Computed values

- W4CrCo6Si (R-3m, No. 166): PBEsol shear modulus 176 GPa, Young's modulus 445 GPa
- NiMoO3 (Pm): r2SCAN+U largest atomic moment 1.68 μB, magnetisation 0.44 T, size of the spin polarisation at Fermi level 100 %, lead of parallel spins over the best other order -46 meV per magnetic atom
- ScSbO4 (P2/c): DD-r2SCANH with spin-orbit coupling calculated band gap 5.85 eV
- CoO (P63/mmc): r2SCAN+U largest altermagnetic splitting 0.48 eV, mean altermagnetic splitting 0.092 eV, lead of the best altermagnetic order over the best other 38.7 meV per magnetic atom
- CaFe4As12 (Im-3), (100) surface: r2SCAN surface energy 0.93 J/m2
- Ba3RuO5 (Cmmm, No. 65): r2SCAN (remark: the magnetic order is undecided) largest atomic moment 1.17 μB, magnetisation 0.07 T, size of the spin polarisation at Fermi level 46 %, lead of parallel spins over the best other order -1 meV per magnetic atom
- MgAuAs(111) surface (Pnma, No. 62): r2SCAN+rVV10 work function 4.24 eV
- KBa3CrTiRu2O12 (Cmme, No. 67): r2SCAN (remark: the magnetic order is undecided) net moment 0.15 μB/atom
- Cu2NiO3 (P-1, No. 2): r2SCAN+U+rVV10 net moment 0.00 μB/atom
- gallium(III) telluride (Ga2Te3) (Imm2, No. 44), (130) slab: r2SCAN surface energy 0.24 J/m2
- Ir3Cu5 (P4_132, No. 213): r2SCAN net moment 0.00 μB/atom
- YAgTa2Te6 (P-1): r2SCAN+rVV10 volume 28.3 Å³/atom
- CuScGaPN4 (I-4, No. 82): r2SCAN density 4.94 g/cm³, energy above competing phases 137 meV/atom, cohesive energy 4.98 eV/atom
- TiCoZnSb2 (Pm): r2SCAN+rVV10 density 6.89 g/cm³, energy above competing phases 53 meV/atom, cohesive energy 3.81 eV/atom, states at Fermi level 0.09 per eV per atom
- Sn2MoO6 (Cc): r2SCAN+U density 6.63 g/cm³, energy above competing phases 15 meV/atom
- Sn2V3S6 (R-3, No. 148): HSE06 calculated least direct gap 1.69 eV
- YMn2CmO3Se2 (C222): r2SCAN lead of the lowest order, collinear or not, over parallel spins 156 meV per magnetic atom
- B1 cadmium sulfide: HSE06 calculated least direct gap 2.88 eV; vs experiment: CdS (P63mc): band gap 2.42 eV
- Ag3ScO3 (P2_1/m, No. 11): r2SCAN energy of formation -1.44 eV/atom
- black dioptase (CuSiO3) (R-3): r2SCAN+U volume 15.6 Å³/atom; vs experiment: volume 15.50 Å³/atom (diffraction)
- CoSnF7 (P-1, No. 2): HSE06+D3 calculated band gap 3.85 eV
- Ho2CrO2S4 (P2_1/m, No. 11): r2SCAN+rVV10 density 5.38 g/cm³, energy above competing phases 62 meV/atom
- calcium metaplumbate (CaPbO3) (R3c, No. 161): r2SCAN bulk modulus 121 GPa
- ScNb3Fe3CoAl16 (P4mm, No. 99): r2SCAN volume 14.8 Å³/atom
- Bi2ZrO5 (P4_2, No. 77): r2SCAN+rVV10 net moment 0.00 μB/atom
- HgNb2O6 (Pbcn): r2SCAN energy of formation -2.34 eV/atom
- Ag5H2F12 (P2_1/c, No. 14): r2SCAN density 5.29 g/cm³, energy above competing phases 5 meV/atom, cohesive energy 2.95 eV/atom
- Rb12GaGe4VS18 (Cm, No. 8): r2SCAN+rVV10 shear modulus 8 GPa, Young's modulus 22 GPa
- Zr3Co3GaSi2 (P-62m, No. 189): r2SCAN bulk modulus 151 GPa
- Bi2IrTe5 (R-3m): r2SCAN+rVV10 density 8.36 g/cm³, energy above competing phases 64 meV/atom, cohesive energy 3.38 eV/atom, states at Fermi level 0.14 per eV per atom
- BiAsS3 (P2_1/c, No. 14): r2SCAN+rVV10 volume 25.2 Å³/atom
- RuTa3S8 (Imm2, No. 44): optB86b-vdW net moment 0.00 μB/atom